Calculated properties

crystal  space group  system  method  remark  result  experimental value
Y3CF5  P-62m, hexagonal  -  DFT-r2SCAN  doubtful  average electron effective mass 0.65 m_0  -
LaYAl2O6  Imm2, orthorhombic  +1.5% equibiaxial strain in (001)  GW (G0W0@PBE)  -  theoretical E_g 6.11 eV  -
beta-tin Si  I4_1/amd, tetragonal  -  DFT (LDA)  -  density of electronic states g(E) within roughly 0.2 eV on either side of the Fermi level 0.352 states/eV per atom; avg. Fermi velocity v_F 12.68 10⁵ m/s; relative energy E_rel (reference: Cmcm structure) 114.7 meV atom⁻¹  -
Co3IrSi4  R3  -  DFT-PBEsol  -  formation energy from the elements -0.70 eV per atom  -
InAl3P2As2  R3m, rhombohedral  at 1 gigapascals  DFT-PBEsol  -  lattice constant a 3.998 Å; lattice constant c 78.27 Å; ρ_calc 3.748 g/cm^3; mean nearest-neighbour distance 2.406 Å; smallest first-neighbour distance of indium 2.490 Å; first-shell In bond distance (max.) 2.613 Å  -
LaV4Al8  I4/mmm, tetragonal  -  DFT-PBE  -  net magnetization 0.00 μ_B/atom  -
SnGe4STe4  R3m, rhombohedral  uniaxially strained by +0.5% along [11-20]  rev-vdW-DF2  -  lattice constant a 4.193 Å; lattice constant c 53.37 Å; ρ_calc 5.816 g/cm^3; mean nearest-neighbour distance 2.823 Å; smallest first-neighbour distance of tellurium 2.840 Å; first-shell Te bond distance (max.) 3.220 Å  -
HfVSi2  Pmmm, orthorhombic  -  PET-MAD-S 1.6 (machine-learned potential)  -  formation energy from the elements -0.29 eV per atom  -
fcc Ag  -  uniaxially strained by -2% along [001]  PET-OMat-S (machine-learned potential)  -  strain-induced change in total energy 0.578 meV atom⁻¹; tension-positive uniaxial stress -0.515 GPa  -
B1 RbF  -  -  DFT-r2SCAN  -  volume 22.4 Å^3/atom  volume 22.43 Å³/atom (diffraction)
zinc-blende AlAs  F-43m  -  PET-OMat-S (machine-learned potential)  -  volume 23.6 Å^3/atom  volume 22.67 Å³/atom (diffraction)
ZnSiN2  R3m, rhombohedral  -  DFT-PBEsol  -  minimum optical phonon frequency ω_min at the Γ point (imaginary modes negative) 164.0 1/cm  -
HgZn4Se3Te2  R3m  -  Stillinger-Weber (force field)  -  c44 20.56 GPa  -
TlAlP2  R3m, rhombohedral  -  MACE-MPA-0 (machine-learned potential)  -  volume 24.0 Å^3/atom  -
Ba4CoNbO8  Cmmm  -  PBE+U  -  lattice constant a 5.873 Å; b-axis lattice constant 13.18 Å; lattice constant c 5.856 Å  -
zinc-blende Si0.5Sn0.5  -  -  MACE-MPA-0 (machine-learned potential)  -  Vickers hardness H_V from an empirical formula 3.949 GPa; polycrystalline P-wave velocity 4.840 km/s; transverse elastic wave velocity in the polycrystal 2.420 km/s; Θ_D (elastic) 268.5 K  -
ordered GeS0.5Se0.5  -  ultrathin sheet, uniaxial Δa/a_0 = +2%, with a the shortest lattice vector  DFT-PBEsol  -  theoretical E_g 1.02 eV  -
ordered Hf0.5Zr0.5O2  Pc, monoclinic  -4.5% equibiaxial strain in (001), other strain components zero  DFT-PBEsol  -  strain-induced change in total energy 89.03 meV atom⁻¹; avg. in-plane stress (+ = tension) -30.98 GPa  -
PtAuCd2Ge2  R-3m, rhombohedral  -  SevenNet-l3i5 (machine-learned potential)  -  c44 7.37 GPa  -
Li3LaBi2  P-3m1  -2% biaxial strain in the (0001) plane  DFT-PBEsol  -  minimum optical phonon frequency ω_min at the Γ point (imaginary modes negative) 64.61 1/cm  -
CaCoCl5  C2/c, monoclinic  -  DFT-PBEsol  -  avg. NN distance at the Co site (6 neighbors) 2.247 Å  -
TiSiC2  P3m1, trigonal  uniaxially strained by -2.4% along [1-100], zero transverse strain  DFT-PBE  -  strain-induced change in total energy 7.309 meV atom⁻¹; tension-positive uniaxial stress -8.243 GPa  -
ordered CdSe0.25Te0.75  R-3m, rhombohedral  -  DFT-PBE  -  ρ_calc 6.877 g/cm^3; mean nearest-neighbour distance 2.997 Å; lattice constant a 4.249 Å; lattice constant c 42.23 Å; avg. NN distance at the Cd site (6 neighbors) 3.020 Å  -
cinnabar-type CdTe  P3121  -0.75% biaxial strain in the (0001) plane  MACE-MPA-0 (machine-learned potential)  -  volume 31.9 Å^3/atom  unstrained CdTe (F-43m): volume 34.01 Å³/atom (diffraction)
AlTaO4  Cmmm, orthorhombic  -  DFT-PBEsol  without LO-TO splitting  highest optical phonon frequency at Γ 841 1/cm  -
WMoS4  Pm  -  GFN1-xTB (tight binding)  -  volume 17.2 Å^3/atom  -
ordered TiS0.5Se1.5  P3m1, trigonal  -  PBE+D3(BJ)  -  volume 19.9 Å^3/atom  -
Ag2Cu3InSn2  Pm, monoclinic  -  MACE-MPA-0 (machine-learned potential)  -  formation energy from the elements 0.07 eV per atom  -
CdCoO2  P-4m2  +1% uniaxial strain along [110]  DFT-PBEsol  doubtful  density of electronic states g(E) within roughly 0.4 eV on either side of the Fermi level 0.502 states/eV per atom  -
HfZrCN  R3m  -  DFT (LDA)  -  formation energy from the elements -1.64 eV per atom  -
Pd3Sn  Pmmn, orthorhombic  +1.6% equibiaxial strain in (100)  revPBE  -  density of electronic states g(E) within roughly 0.2 eV on either side of the Fermi level 0.386 states/eV per atom  -
ordered HgS0.8Se0.2  R3m, rhombohedral  -  MACE-MPA-0 (machine-learned potential)  -  minimum optical phonon frequency ω_min at the Γ point (imaginary modes negative) 17.45 1/cm  -